Computed values

| crystal | symmetry | case | method | remark | result | experiment |
|---|---|---|---|---|---|---|
| Ag<sub>2</sub>B<sub>2</sub>TeS<sub>2</sub>Se | C2, monoclinic | +3.6% biaxial strain in the (001) plane | r2SCAN meta-GGA | - | longest S bond length in the first coordination shell 1.955 angstrom; out-of-plane strain normal to (001) -3.489 % | - |
| Sb<sub>2</sub>S<sub>2</sub>Se | R-3m, rhombohedral | - | DFT-LDA | - | theoretical E<sub>g</sub> 0.42 eV | Sb2S2Se (alloy, Pnma): band gap = 1.42 eV (film, optical transmission) |
| HfCo<sub>3</sub>Zn<sub>2</sub> | P4/mmm, tetragonal | on the lattice of VCo3Zn2 | HSE06 hybrid DFT | - | theoretical E<sub>g</sub> 0.00 eV | - |
| Cu7In | Fm-3m | on the lattice of Pt7In | revTPSS | - | average DOS within approximately ±0.2 eV of the Fermi level 0.259 states/eV per atom | - |
| SrMg<sub>2</sub>AsP | P-3m1, trigonal | 2 + 2 superlattice | DFT-LDA | - | theoretical E<sub>g</sub> 1.20 eV | - |
| TcNiPdSe<sub>6</sub> | P312, trigonal | - | rVV10 | - | E<sub>f</sub> -0.19 eV atom⁻¹ | - |
| LaCu4Pd | F-43m | - | r2SCAN meta-GGA | - | average DOS within approximately ±0.2 eV of the Fermi level 0.559 states/eV per atom; Drude plasma energy ħω_p averaged over directions 4.157 eV; ρ × λ (directional average) 12.62 10⁻¹⁶ Ω m² | - |
| rutile HfO<sub>2</sub> | - | +2% biaxial strain in the (001) plane | GGA-PBEsol | without LO-TO splitting | ω<sub>max</sub>(Γ) 762 cm-1 | unstrained HfO2 (P21/c): highest zone-centre phonon = 773 cm⁻¹ (Raman scattering) |
| HfPt<sub>2</sub>Au | I4/mmm, tetragonal | - | r2SCAN meta-GGA | - | volume per atom 16.7 Å³ per atom | - |
| GaAlP<sub>2</sub> | P-4m2, tetragonal | at 1.5 GPa | PET-MAD-S 1.6 (machine-learned potential) | - | volume per atom 20.0 Å³ per atom | - |
| W2IrRu | I4/mmm | - | MS-B86bl | - | volume per atom 14.7 Å³ per atom | - |
| AlAsO<sub>4</sub> | Cmmm, orthorhombic | - | Hartree-Fock | - | theoretical minimum direct band gap 13.09 eV | - |